- In4P2AsSb (P-4m2), ε_biax = +1.5% in the (001) plane: MACE-MPA-0 (machine-learned potential) volume 29.9 Å³/atom
- Nb3CN2 (C2/m), -0.75% biaxial strain in the (001) plane: DFT (PBEsol) volume 10.6 Å³/atom
- Sc2Se3 (Pnma), ε_biax = -1% in the (100) plane: DFT (PBE) volume 21.1 Å³/atom
- TiWCP (P-6m2), +1% uniaxial strain along [0001]: DFT (PBEsol) volume 12.3 Å³/atom
- ScCuO2 (P3m1), at 4 GPa: MACE-MPA-0 (machine-learned potential) volume 12.1 Å³/atom; vs experimental value: ScCuO2 (P63/mmc) at ambient pressure: volume 12.79 Å³/atom (300 K, diffraction)
- AlGaAs2 (P3m1), P3m1 ordering, 50% unlike pairs: GFN1-xTB (tight binding) volume 22.8 Å³/atom
- Zr2W2S5Se3 (P3m1): PBE+D3(BJ) volume 20.3 Å³/atom
- MgZn3O4 (Cm), -1.5% biaxial strain in the (100) plane: DFT (PBE) volume 12.1 Å³/atom
- PbSb2O6 (R-3m), at 3 GPa: PET-OMat-S (machine-learned potential) volume 13.2 Å³/atom; vs experimental value: PbSb2O6 (P-31m) at ambient pressure: volume 14.54 Å³/atom (diffraction)
- hexagonal Pd2Ge: PET-OMat-S (machine-learned potential) volume 15.4 Å³/atom
- Pt3NiSi4 (Pm), ε_biax = +3% in the (100) plane: SevenNet-0 (machine-learned potential) volume 15.0 Å³/atom
- CdNiO4 (Amm2), at 10 GPa: vdW-DF-C09 volume 9.8 Å³/atom
- In (R-3m): DFT (PBE) volume 28.0 Å³/atom; vs experimental value: In (I4/mmm): volume 25.49 Å³/atom (diffraction)
- calcite CaCO3: DFT-LDA volume 11.8 Å³/atom; vs experimental value: volume 12.25 Å³/atom (295 K, diffraction)
- sarcopside-type Ni3P2O8 (P21/c): DFT (PBEsol) volume 10.4 Å³/atom; vs experimental value: volume 10.65 Å³/atom (diffraction)
- CdI2-type SnSe2: PET-OMAD-S+D3(BJ) (machine-learned potential) volume 23.3 Å³/atom; vs experimental value: volume 25.73 Å³/atom (diffraction)